formula; space group; system; functional; remark; result; lab value
AgAl₃As₂Te₂; P4̄m2; -; r2SCAN with spin–orbit coupling; The undoped crystal's own electrons and holes change the coefficient by 10 μV/K or more up to 10¹⁸ per cm³ at 900 K, and the second set's often at heavier doping and lower temperature too. Those values hang on the gap, and on giving electrons and holes the same relaxation time. r2SCAN usually makes a gap too narrow. HSE06 gives these bands a gap of 1.46 eV; intrinsic c-axis thermopower at 600 K 236 μV K⁻¹; -
Cu2HgSiS4; I-42m; -; DFT-r2SCAN; -; "electric field gradient (EFG) Vzz at mercury nuclei 16.5 ×10²¹ V/m²; quadrupole asymmetry parameter for mercury 0.00"; -
Ba₃PdAu; C2/m; -; DFT-r2SCAN; -; "electric field gradient (EFG) Vzz at gold nuclei -6.21 ×10²¹ V/m²; quadrupole asymmetry parameter for gold 0.21"; -
CsAuBrCl₂; I4/mmm; -; r2SCAN+rVV10 shifted to the HSE06 gap; -; index of refraction at 589 nm 1.95; -
TlAgSe2; P-31m; -; LAK; -; cell volume per atom 31.9 A^3/atom; volume = 28.01 Å³/atom (diffraction)
Bi₅Ge₂O₁₂; C2/m; -; DFT-r2SCAN; -; "4p orbital population per Ge atom (occupied states) 0.9; centroid of the occupied Ge 4p PDOS (E_VBM = 0) -5.34 eV; 2p orbital population per O atom (occupied states) 5.0; centroid of the occupied O 2p PDOS (E_VBM = 0) -3.29 eV"; -
Ge–Te–S glass (7 at.% Ge, 54 at.% Te and 39 at.% S); -; -; r2SCAN with HSE06's shift; -; "computed Tauc band gap 0.907 eV; index of refraction at 1550 nm 3.388"; -
cubic double perovskite Ba₂YBiO₆; -; p-type conduction; HSE06 with spin–orbit coupling; -; "highest power factor normalised by the relaxation time at 300 K 41 ×10¹⁰ W/(m K² s); highest power factor normalised by the relaxation time at 600 K 74 ×10¹⁰ W/(m K² s); highest power factor normalised by the relaxation time at 900 K 90 ×10¹⁰ W/(m K² s)"; -
Ba₂MnP₂; Ibam; -; DFT-r2SCAN; -; "magnetic transition temperature (MFA) 712 K; asymptotic Curie temperature -828 K"; -
double perovskite La₂MgTiO₆; -; structure relaxed at the r²SCAN level; G0W0 from PBE; -; computed band gap 5.21 eV; -
HfZr₂Au₄Sn₄; I4̄2m; -; DFT-r2SCAN; -; "electric field gradient (EFG) Vzz at hafnium nuclei 0.174 ×10²¹ V/m²; magnitude of e²qQ/h at the Hf site 14.2 MHz; maximum hafnium nuclear quadrupole resonance (NQR) frequency 3.04 MHz"; -
Ca2Sb2S5; P21/c; interstitial H; DD-RSH-CAM; -; "transition level ε(1+/1-) measured from the VBM 1.48 eV; transition level ε(1+/1-) measured down from the CBM 0.91 eV"; -
MgCoMn₃O₈; Cm; -; DFT-HSE06; -; computed smallest valence-to-conduction band separation at the same k-point 1.91 eV; -
Y₅Sc₄Pt₄; I4/m; -; DFT-r2SCAN; -; "electric field gradient (EFG) Vzz at platinum nuclei 18.1 ×10²¹ V/m²; quadrupole asymmetry parameter for platinum 0.06"; -
NbMnNiIr; Pmmm; -; r2SCAN with spin–orbit coupling; -; "orbital moment μL of Mn for spins parallel to the a axis 0.039 Bohr magnetons; orbital moment μL of Ir for spins parallel to the a axis -0.001 Bohr magnetons"; -
ScRu4ZnGa2; P4/mmm; -; r2SCAN with spin–orbit coupling; -; "μ_orb of Ru (spins ∥ c) 0.054 Bohr magnetons; orbital moment μL of Ru for spins parallel to the a axis 0.056 Bohr magnetons"; -
Ag₅Au₂Ge; Pbam; Mössbauer hyperfine parameters of 197Au; DFT-r2SCAN; -; "QS(Au) -0.50 mm/s; electric field gradient (EFG) Vzz at gold nuclei -4.68 ×10²¹ V/m²; quadrupole asymmetry parameter for gold 0.24"; -
tetragonal LaOF; -; Co_La defect, at the defect's most favorable μ limit; r2SCAN with HSE06 band edges; -; "defect formation energy ΔHD,q (q = +1, EF = EV) -0.41 eV; defect formation energy ΔHD,q (q = 0, EF = EV) 1.19 eV"; -
SnSe2 on HfSe3; -; -; r2SCAN+rVV10; -; interface dipole energy 0.106 eV; -
VCoSi; Pnma; -; DFT-r2SCAN; -; "3d orbital population per V atom (occupied states) 4.0; centroid of the occupied V 3d PDOS (E_VBM = 0) -1.98 eV; 3d orbital population per Co atom (occupied states) 8.0; centroid of the occupied Co 3d PDOS (E_VBM = 0) -2.15 eV; 3p orbital population per Si atom (occupied states) 3.1; centroid of the occupied Si 3p PDOS (E_VBM = 0) -3.99 eV"; -
Ca₂Pt₄AuSi₃; P4̄m2; -; DFT-r2SCAN; -; "electric field gradient (EFG) Vzz at gold nuclei -0.94 ×10²¹ V/m²; quadrupole asymmetry parameter for gold 0.00"; -
ilmenite-type MgGeO3; R-3; Fe on Mg's site; r2SCAN with HSE06 band edges; -; transition level ε(3+/2+) measured from the VBM 0.90 eV; -
ZrAu₂Zn; Pmmn; Mössbauer hyperfine parameters of 197Au; DFT-r2SCAN; -; "QS(Au) 0.25 mm/s; electric field gradient (EFG) Vzz at gold nuclei 2.33 ×10²¹ V/m²; quadrupole asymmetry parameter for gold 0.28"; -
orthorhombic ZnSb; -; -; revTPSS; -; cell volume per atom 23.8 A^3/atom; volume = 24.41 Å³/atom (diffraction)
Sb–Se glass (21 at.% Sb and 79 at.% Se); -; -; a learned potential; the network and its density may be an artifact of the potential; ⟨r⟩ 2.271; -
Co6Al5Si; Cmmm; -; r2SCAN with spin–orbit coupling; -; "magnetic anisotropy energy density 0.0008 MJ/m³; E_MAE 0.0001 meV per magnetic atom"; -
Zr₂CoCu; Amm2; -; r2SCAN with spin–orbit coupling; -; orbital moment μL of Co for spins parallel to the a axis 0.049 Bohr magnetons; -
Nb₅Ga₁₃; Cmmm; -; r2SCAN with spin–orbit coupling; The undoped crystal's own electrons and holes change the coefficient by 10 μV/K or more up to 10²¹ per cm³ at 300 K, up to 10²¹ at 600 K and up to 10²¹ at 900 K, and the second set's often at heavier doping and lower temperature too. Those values hang on the overlap, and on giving electrons and holes the same relaxation time. HSE06 gives these bands no gap; "intrinsic c-axis thermopower at 300 K 8 μV K⁻¹; intrinsic c-axis thermopower at 600 K 15 μV K⁻¹; intrinsic c-axis thermopower at 900 K 22 μV K⁻¹"; -
Cu₃PSe₃S; Cm; Cr_Cu defect, 4b (0.02, 0.26, 0.53); DFT-HSE06; -; "transition level ε(1+/0) measured from the VBM 0.52 eV; transition level ε(1+/0) measured down from the CBM 0.61 eV"; -
H2SeO4; P212121; -; r2SCAN+rVV10; -; vibrational contribution to the entropy at 50 K 13.3 J/(mol K); -
BaSnBi; Cmcm; -; r2SCAN+rVV10; -; visible light transmittance of a 10 nm film 22 %; -
NbCrP; Pnma; -; r2SCAN with spin–orbit coupling; -; "magnetic anisotropy energy density 0.17 MJ/m³; E_MAE 0.044 meV per magnetic atom; anisotropy field Ba 0.81 T; magnetic hardness parameter √(K/(μ₀M_s²)) 0.87; upper limit of the energy product 56 kJ/m³"; -